Simulation summary

Ga₂InN₄Sc (#166), -2.4% biaxial strain in the (0001) plane
functional: PBEsol
strain perpendicular to the (0001) plane: 1.148 %

CSiSn₃ (#160)
functional: r2SCAN
softest optical mode frequency at q = 0 (negative if unstable): 20.95 1/cm

Al₅As₂Sb₃ (#119), +1% biaxial strain in the (001) plane
functional: r2SCAN
E(ε) − E(0): 1.615 meV/atom
average in-plane stress (tensile positive): 0.957 GPa

RbK2Cu3AsP (R3m)
functional: LDA
shear sound speed (polycrystalline): 1.972 km s⁻¹
Debye characteristic temperature from elastic data: 232.7 K

C₄Ta₂TiW (#65)
functional: MACE-MPA-0 (machine-learned potential)
softest optical mode frequency at q = 0 (negative if unstable): 41.74 1/cm

AgAlHg₂S₄ (#121)
functional: HSE06
calculated E_gap: 1.6 eV

Li2HgBr2I2 (P1)
functional: PBEsol
reciprocal of the direction-averaged inverse hole effective mass: 0.830 mₑ
isotropic shear modulus μ (Hill approximation): 4.91 GPa
Young's modulus (Voigt–Reuss–Hill average): 12.96 GPa
VRH Poisson's ratio: 0.320
longitudinal sound speed in the polycrystalline material: 1.991 km s⁻¹

NaS3 (Imm2)
functional: PBEsol
calculated E_gap: 0.0 eV

AgAuPbO2 (C2/c)
functional: LAK
remark: doubtful: it includes the strain energy of another functional's geometry
ΔHf: -0.8 eV atom⁻¹

fluorite-type Ga₂Pt, -1% uniaxial strain along [001]
functional: r2SCAN
softest optical mode frequency at q = 0 (negative if unstable): 164.1 1/cm
ρph(300 K) in the ab plane: 10.88 μΩ-cm
300 K lattice-scattering resistivity along c: 11.39 μΩ-cm
electron-phonon coupling parameter: 0.703
mean free path of electrons at room temperature: 7.896 nm
observed: unstrained Ga2Pt (Fm-3m): resistivity 19.05 μΩ cm (single crystal, 293 K, four-probe)

Ga5B3Sb8 (R3m)
functional: PBEsol
volume: 24 Å^3/atom

InO (I4/mmm)
functional: BEEF-vdW
ΔHf: -1.4 eV atom⁻¹

S₄SnTi (#156)
functional: rVV10
volume: 22 Å^3/atom

AlCuRu (#69)
functional: SevenNet-0 (machine-learned potential)
remark: doubtful: it relaxed to a cell whose proportions differ from the given one's by over 8%
softest optical mode frequency at q = 0 (negative if unstable): -111.5 1/cm

CsF₆RbTe (#143), +1% biaxial strain in the (0001) plane
functional: r2SCAN
E(ε) − E(0): 0.497 meV/atom
average in-plane stress (tensile positive): 0.428 GPa

rock-salt CsF (Fm-3m), +1.6% uniaxial strain along [001], other dimensions held
functional: PBEsol
effective mass of electrons: 0.41 mₑ

CaNiRuSi₂ (#119), on the lattice of CaRuPtSi2
functional: PBEsol
density of states within about 0.2 eV of the Fermi energy: 0.485 states/eV per atom
orientationally averaged unscreened plasma frequency: 4.146 eV
basal-plane Drude plasma energy ħω_p: 3.970 eV
unscreened plasma frequency along c: 4.475 eV
direction-averaged resistivity scaling figure of merit (ρ0λ): 14.88 10⁻¹⁶ Ω m²
in-plane ρλ product: 15.45 10⁻¹⁶ Ω m²

chalcopyrite magnesium silicon arsenide (#122)
functional: PBEsol
calculated smallest direct gap: 1.060 eV
observed: band gap 1.83 eV

double perovskite La₂LiO₆Ru
functional: PBEsol
remark: not the ground state
net magnetic moment μ: 0.3 μB/atom

HfO₃Sn (#160), -4.5% biaxial strain in the (0001) plane, other dimensions held
functional: PBEsol
E(ε) − E(0): 75.30 meV/atom
average in-plane stress (tensile positive): -20.48 GPa

B1 strontium oxide, +1.5% uniaxial strain along [001]
functional: PBEsol
E(ε) − E(0): 1.757 meV/atom
stress along the uniaxial loading direction (positive for tension): 2.237 GPa

AlBi₂O₆Sc (#8)
functional: MACE-MPA-0 (machine-learned potential)
highest zone-center phonon frequency of the computed cell: 567.3 1/cm

L12 NiAu3 (Pm-3m)
functional: WC
density of states within about 0.2 eV of the Fermi energy: 0.756 states/eV per atom
energy relative to the P4/mmm phase: 53.88 meV/atom

Al5P4As (Imm2)
functional: GFN1-xTB (tight binding)
volume: 21 Å^3/atom

ZnTe (P42/mnm)
functional: r2SCAN
volume: 30 Å^3/atom
observed: ZnTe (F-43m): volume 28.22 Å³/atom (diffraction)

CrK₃Mo₂O₆ (#12)
functional: PET-OMat-S (machine-learned potential)
remark: not the ground state; doubtful: it relaxed to a cell whose proportions differ from the given one's by over 8%
softest optical mode frequency at q = 0 (negative if unstable): 112.5 1/cm

C₃Ta₂Zr (#71)
functional: WC
calculated E_gap: 0.0 eV

Cu₂MgTa (#123)
functional: PBEsol
Debye characteristic temperature from elastic data: 312.7 K

Zn3CdO2S2 (C2), +3% biaxial strain in the (001) plane
functional: r2SCAN
longest Cd–X distance (X = first-shell neighbor): 2.520 angstrom
strain perpendicular to the (001) plane: -3.613 %

C₂Hf₃MoSi₂ (#156)
functional: PBEsol
ΔHf: -0.7 eV atom⁻¹

CdMg₅S₅Se (#156)
functional: LDA
calculated smallest direct gap: 2.261 eV

As4S5 (P21/m), at 4 GPa
functional: r2SCAN+D3(BJ)
a-axis length: 6.798 angstrom
lattice parameter b: 7.599 angstrom
c lattice constant: 7.662 angstrom
ρ: 3.934 g/cc
average distance from each atom to its closest neighbor: 2.244 angstrom
minimum distance from As to its nearest neighbors: 2.235 angstrom
observed: As4S5 (P21/m): a = 7.973, b = 8.096, c = 7.148 Å (single crystal, single-crystal X-ray diffraction, on the paper's own axes); As4S5 (uzonite, P21/m) at ambient pressure: density 3.385 g/cm³